Simulation summary

Li1 O1 Rb1 (I4₁/acd) by HSE06 hybrid DFT -> computed direct band gap 3.75 eV, bandgap calculated with spin–orbit coupling (SOC) 3.73 eV, density 3.61 g cm⁻³, energy relative to competing phases -3 meV per atom
La2MgTe3Se (Pnma) by HSE06 hybrid DFT -> computed direct band gap 2.55 eV, density 4.85 g cm⁻³, energy relative to competing phases 76 meV per atom
Bi3 Li1 Sr7 Te3 (R3) by HSE06 hybrid DFT -> computed direct band gap 1.75 eV, bandgap calculated with spin–orbit coupling (SOC) 1.27 eV
Ag1 Cl6 Cu1 Re1 (P2₁) by HSE06 hybrid DFT -> computed direct band gap 2.31 eV, bandgap calculated with spin–orbit coupling (SOC) 2.16 eV
Ga1 P1 S1 Zn1 (Pca2₁) by HSEsol -> computed direct band gap 3.04 eV, bandgap calculated with spin–orbit coupling (SOC) 2.91 eV, density 4.18 g cm⁻³, energy relative to competing phases 36 meV per atom
I2 Pb1 (Ibam) by HSE06+D3 -> computed direct band gap 2.61 eV, density 6.54 g cm⁻³, energy relative to competing phases 145 meV per atom [experiment: I2 Pb1 (2H, P-3m1): density 6.16 g/cm³; I2 Pb1 (P-3m1): band gap 2.53 eV (low temperature, exciton energy plus binding energy, exciton spectroscopy)]
Ca1 Cd2 Cl1 H1 Hg2 O5 (P6₃mc) by HSE06+D3 -> computed direct band gap 2.17 eV
Hf1 Mg1 O5 Sr2 (Ima2) by HSEsol -> computed direct band gap 5.37 eV, density 5.93 g cm⁻³, energy relative to competing phases 67 meV per atom
Bi2 S1 Te2 (R3̄m) by HSE06+D3 -> computed direct band gap 0.44 eV, density 7.94 g cm⁻³ [experiment: band gap 0.22 eV (polycrystal, from the Seebeck coefficient against temperature), density 7.332 g/cm³ (tetradymite, natural mineral)]
As2 Ga1 In1 (I4̄2d) by HSE06 hybrid DFT -> computed direct band gap 0.76 eV, bandgap calculated with spin–orbit coupling (SOC) 0.64 eV, density 5.44 g cm⁻³, energy relative to competing phases 9 meV per atom [experiment: Ga0.5In0.5As (alloy, F-43m): band gap 0.75 eV]
Al5 La7 O24 Ti3 (R3) by HSE06 hybrid DFT -> computed direct band gap 4.81 eV, density 6.11 g cm⁻³, energy relative to competing phases 22 meV per atom
Be1 H1 P1 Sr1 (P3m1) by HSE06 hybrid DFT -> computed direct band gap 3.09 eV, density 3.52 g cm⁻³, energy relative to competing phases -66 meV per atom